When MgGeO3 (R32) (at 4 GPa) is calculated with HSE06@PBE, the calculated band gap is 4.7 eV. When MgGeO3 (Pbca) at ambient pressure is measured, the optical gap is 5.68 eV (polycrystal, 295 K, diffuse reflectance). We ran DFT (PBEsol) on B2 MgAg (Pm-3m) (+1.5% biaxial strain in the (111) plane) and found that its calculated band gap is 0.0 eV. Experimentally, unstrained MgAg (Pm-3m) has a band gap of 0 eV (metallic, no gap). We ran DFT (PBEsol) on AgIn (P3m1) and found that its calculated band gap is 0.0 eV. When VMnB2 (Amm2) is calculated with DFT (PBEsol), the calculated band gap is 0.0 eV. We ran DFT-LDA on TiSnS₂Se₂ (P3m1) (under biaxial strain of -3% in the (0001) plane) and found that its calculated band gap is 0.0 eV. We ran RPBE on ZrMn₂ (P6₃/mmc) (lattice fixed to that of TiMn₂) and found that its calculated band gap is 0.0 eV. We ran revPBE on Y₂ScBN₄ (Cm) (lattice fixed to that of Y₂AlBN₄) and found that its calculated band gap is 1.7 eV. When Sc₂Se₂Te (R3m) (under biaxial strain of -1% in the (0001) plane) is calculated with GW (G₀W₀@PBEsol), the calculated band gap is 0.8 eV. We ran DFT-LDA on NbOS (Cmmm) (at a pressure of 3 GPa) and found that its calculated band gap is 0.0 eV. We ran DFT-LDA on TlMnLaMoO₆ (F4̄3m) and found that its calculated band gap is 0.0 eV. We ran DFT (PBEsol) on Al₂AsPO₈ (I4̄) (under biaxial strain of +1.2% in the (001) plane) and found that its calculated band gap is 4.6 eV. When bronze-phase TiO₂ (-1% uniaxial deformation along [010]) is calculated with DFT (PBEsol), the calculated band gap is 2.8 eV. Experimentally, TiO2 (TiO2 (B), C2/m) has a band gap of 3.0 eV (n-type).